Calculated properties

SrZn$_2$(11$\bar{2}$0) slab (space group P6$_3$/mmc), thickness t = 8.7 Å
functional: r2SCAN+D3(BJ)
specific surface energy: 0.91 J m⁻²

CdCu$_2$SnTe$_4$ (space group I$\bar{4}$2m), Ni$_{\mathrm{Cu}}$, 1 out of 8
functional: HSE
calculated largest energy gap near the Fermi level: 0.521 eV
calculated highest occupied to lowest unoccupied eigenvalue gap: 0.521 eV
maximum local spin moment: 0.922 μ_B

Al$_4$GePt(101) slab (space group P4/mmm), thickness t = 6.9 Å
functional: r2SCAN+SOC
remark: doubtful: it includes the strain energy of another functional's geometry
specific surface energy: 0.98 J m⁻²

Co$_4$Ir$_3$ (space group Imm2)
functional: MACE-MPA-0 (machine-learned potential)
remark: not the ground state
atomic volume: 12.7 Å^3/atom

In2AlSb3 (space group Cm), (010) surface, 11.5 Å film
functional: v2-sregTM
E$_{vac}$ − E$_F$: 4.38 eV

ordered In$_{0.5}$Al$_{0.5}$P$_{0.125}$As$_{0.875}$ (space group R3m), neutral Vac$_{\mathrm{As}}$ (site 5 of 7), 48-atom supercell
functional: r²SCAN
average outward movement of the atoms coordinating the defect site: -0.327 Å
largest host-atom relaxation distance: 0.444 Å

C$_2$MoTa (space group P2)
functional: r²SCAN
near-Fermi-level density of states (DOS, window half-width ≈ 0.4 eV): 0.570 states/eV per atom
Voigt–Reuss–Hill shear modulus: 181.1 GPa
Hill Young's modulus E$_H$: 459.3 GPa
isotropic Poisson ratio (VRH): 0.269
polycrystalline longitudinal elastic wave velocity v$_l$: 7.067 km s⁻¹
transverse sound velocity v$_t$ of the polycrystalline aggregate: 3.976 km s⁻¹

NaFeF3 (space group Pnma)
functional: HSE
atomic volume: 12.4 Å^3/atom
experimental value: NaFeF3 (Cmcm): volume = 11.95 Å³/atom (300 K, diffraction)

Cu2Al3 (space group P-3m1), Sc substituting for Al (6-fold site), 1 in 27
functional: r2SCAN+SOC
remark: doubtful: it includes the strain energy of another functional's geometry
ΔE$_{sub}$: 0.22 eV

Mo$_8$Nb$_2$W (space group C2/m)
functional: MACE-MPA-0 (machine-learned potential)
atomic volume: 16.2 Å^3/atom

Hf2Se (space group P63/mmc), (10-10) surface, 11.8 Å film
functional: GGA-PBEsol
near-Fermi-level density of states (DOS, window half-width ≈ 0.2 eV): 0.788 states/eV per atom

NSc$_2$Sn (space group P6$_3$/mmc)
functional: GGA-PBEsol
atomic volume: 16.5 Å^3/atom

In3GaAs4 (space group P3m1), (11-20) surface, 8.4 Å film
functional: GGA-PBEsol
specific surface energy: 0.46 J m⁻²

ordered Sn$_{0.25}$Si$_{0.75}$ (space group P3m1), Ge$_{\mathrm{Sn}}$ (site 2 of 2), 1 out of 8
functional: PET-OMAD-S (machine-learned potential)
ΔE$_{sub}$: -0.40 eV

Sn2Se3Te (space group Pm)
functional: r2SCAN+D3(BJ)
remark: doubtful: the gap is so narrow that the bands may be crossed or inverted
calculated VBM–CBM gap: 0.13 eV

wurtzite InAs (space group P63mc)
functional: HSE
E$_{form}$: -0.35 eV atom⁻¹
experimental value: InAs (F-43m): formation enthalpy = -58.6 kJ/mol, or -0.304 eV/atom (298 K)

CuNi$_8$(110) slab (space group I4/mmm), thickness t = 5.2 Å
functional: r²SCAN
net spin moment: 0.70 μB/atom

Cd3ZnS2Te2 (space group P3m1), (11-20) surface, 8.5 Å film
functional: N12-SX
ionisation energy: 5.90 eV

Nb$_5$OSe (space group Cmmm)
functional: rVV10
remark: doubtful: the cell and its end members may not have kept one structure
E$_{mix}$ (ref. Nb$_5$O$_2$ and Nb$_5$Se$_2$, both I4/mmm): 58.46 meV atom⁻¹

As$_2$In$_3$Sb (space group P$\bar{3}$m1)
functional: GGA-PBEsol
lattice parameter a: 4.029 Å
unit cell dimension c: 10.33 Å

SnTi$_3$ (space group Pm$\bar{3}$m), Ca$_{\mathrm{Sn}}$, 1 out of 8
functional: r2SCAN+SOC
ΔE$_{sub}$: 3.76 eV

MgAlNO (space group Pca21), Ga substituting for Al, 12.5% Ga
functional: HSE
calculated largest energy gap near the Fermi level: 4.226 eV
calculated highest occupied to lowest unoccupied eigenvalue gap: 4.226 eV

zinc-blende AlP, Pd$_{\mathrm{Al}}$, 1 out of 27
functional: PET-OMat-S (machine-learned potential)
ΔE$_{sub}$: 2.48 eV

Pd$_3$Sc$_2$Y(110) slab (space group P4/mmm), thickness t = 4.7 Å
functional: HSE
remark: doubtful: it includes the strain energy of another functional's geometry
specific surface energy: 1.10 J m⁻²

CuBC4N4 (space group P-43m), Al substituting for Cu, 1 in 4
functional: r²SCAN
calculated largest energy gap near the Fermi level: 2.384 eV
calculated highest occupied to lowest unoccupied eigenvalue gap: 0.000 eV

Al$_2$As$_2$InP (space group P3m1), neutral Vac$_{\mathrm{Al}}$ (site 3 of 4), 48-atom supercell
functional: TASK
remark: doubtful: the moment doesn't fit the electron count, so bands are partly filled on this k-mesh
calculated largest energy gap near the Fermi level: 1.490 eV
calculated highest occupied to lowest unoccupied eigenvalue gap: 0.000 eV

BiCl$_6$CuTl (space group C2)
functional: HSE
shortest interatomic distance: 2.297 Å

Zn4Se3Te (space group Pmm2), Cl substituting for Te, 1 in 4
functional: HSE06+D3(BJ)
calculated largest energy gap near the Fermi level: 1.974 eV
calculated highest occupied to lowest unoccupied eigenvalue gap: 0.000 eV

AsCaO$_8$PZr (space group Cm)
functional: GGA-PBEsol
incompressibility: 60 GPa

TiTaMoRh (space group F-43m), Fe substituting for Mo, 1 in 8
functional: HSE
remark: doubtful
net spin magnetisation per cell: 1.86 μ_B
maximum local spin moment: 2.526 μ_B

Cs$_2$PbTe$_2$ (space group C2/c), Ag$_{\mathrm{Pb}}$, 1 out of 6
functional: HISS
calculated largest energy gap near the Fermi level: 1.997 eV
net spin magnetisation per cell: 1 μ_B
maximum local spin moment: 0.091 μ_B

MgZrZn2 (space group Fm-3m), (110) surface, 11.5 Å film
functional: r²SCAN
E$_{vac}$ − E$_F$: 4.37 eV